Computed values

Zn4B6O12Se (No. 217) was studied in G₀W₀@r2SCAN, where its calculated G₀W₀ gap equals 7.27 eV. In experiments on it, the band gap is 4.42 eV (optical).
Within G₀W₀@r2SCAN, Ca5CdO6 (No. 12) (atoms: as cut) is found to have a calculated G₀W₀ gap of 5.32 eV.